[PET-OMat-S (machine-learned potential)] IrPdTe₃ [Cmc2₁]: Voigt–Reuss–Hill shear modulus = 37.40 GPa, modulus of elasticity (Hill average) = 99.27 GPa, Poisson's ratio ν_H in the Hill approximation = 0.327, longitudinal wave velocity of the polycrystalline aggregate = 3.909 km/s, polycrystalline shear wave velocity = 1.981 km/s, Debye temperature (elastic) = 230.0 K
[DFT-LDA] C15 TaV2 [Fd-3m], Nb substituting for V, 1 in 16: density of electronic states g(E) within roughly 0.4 eV on either side of the Fermi level = 1.238 states/eV per atom
[HSE06 hybrid DFT] Ga₂OSc₆ [Fm3̄m], neutral missing oxygen atom (v_O), 36 atoms per supercell, pure elements as reference (remark: doubtful: it includes the strain energy of another functional's geometry): E_f = 6.15 eV
[DFT (PBEsol)] BiGaLaSb [P2₁], germanium atom occupying a bismuth lattice site (Ge_Bi), on 1 of 8 sublattice sites: lattice parameter a = 4.348 angstrom, b = 4.403 angstrom, cell parameter along the c axis = 11.69 angstrom, mean dopant-site bond length (CN = 8) = 3.181 angstrom, volume change per atom = -1.498 %
[HSE06 hybrid DFT] CdZnSSe [Pm], (010) surface, 6.0 Å film: calculated band-gap energy = 3.07 eV; vs experiment: Cd0.5Zn0.5S0.5Se0.5 (wurtzite, P63mc): band gap = 2.43 eV (film, 300 K, optical transmission)
[PET-OMAD-S (machine-learned potential)] Hf₂N₃Na [P3̄m1], strontium atom occupying a sodium lattice site (Sr_Na), on 1 of 4 sublattice sites: ΔE_sub = -1.35 eV
[DFT (PBEsol)] Cr₃Ge₂Mo₃ [R32]: density of electronic states g(E) within roughly 0.4 eV on either side of the Fermi level = 0.675 states/eV per atom
[r2SCAN+rVV10] IrSi [P21/c], (100) surface, 8.4 Å film: density of electronic states g(E) within roughly 0.2 eV on either side of the Fermi level = 0.429 states/eV per atom